DFT results

lime (CaO), +0.8% biaxial strain parallel to (111) by r²SCAN+D3(BJ)-ATM (remark: without LO-TO splitting) -> ω_max(Γ) 283 1/cm; vs measured: unstrained CaO (Fm-3m): highest zone-centre phonon 311 cm⁻¹
Sn2Pb3Se2Te3 (space group R3m), -0.8% uniaxial strain along [1-100] by r2SCAN -> computed energy gap 0.38 eV
Nb2InC (space group R3m) by r2SCAN -> electronic DOS in a window of about ±0.4 eV centered on the Fermi energy 0.381 states/eV per atom
Co₃AlNi₂ (space group P3m1) by HISS -> electronic DOS in a window of about ±0.2 eV centered on the Fermi energy 0.294 states/eV per atom, DOS spin polarization near EF -18.70 %, highest spin moment of any atom 2.159 μ_B
CdGa4P4S (space group R3m) by PET-MAD-S 1.6 (machine-learned potential) -> lowest zone-centre optic mode frequency (negative when imaginary) 42.84 1/cm
CdZr2Al (space group P4/mmm) by r2SCAN -> electronic DOS in a window of about ±0.2 eV centered on the Fermi energy 0.669 states/eV per atom, mean Fermi velocity ⟨vF⟩ 3.934 10⁵ m/s, Hill-averaged shear modulus GH 47.52 GPa, Hill-averaged Young's modulus 122.7 GPa, elastic constant C11 141.4 GPa, elastic constant C12 87.29 GPa
Hf₂AlC (space group C2/m) by HISS -> mean atomic volume 16.5 Å3/atom
Nb₂AsP (space group Pc) by PET-OMat-S+D3(BJ) (machine-learned potential) -> heat of formation -0.87 eV per atom
Ta₂InC (space group R3m) by PBEsol (remark: without LO-TO splitting) -> ω_max(Γ) 674 1/cm
Sr2Ga3Al (space group P-6m2) by PBEsol -> electron-phonon resistivity at 300 K 35.8 μΩ-cm
ScCu₄In (space group F4̄3m), +2.4% uniaxial strain parallel to [001] by PET-OMat-S (machine-learned potential) -> mean atomic volume 14.9 Å3/atom
IrIn2 (space group P-62m) by optB88-vdW -> electronic DOS in a window of about ±0.2 eV centered on the Fermi energy 0.368 states/eV per atom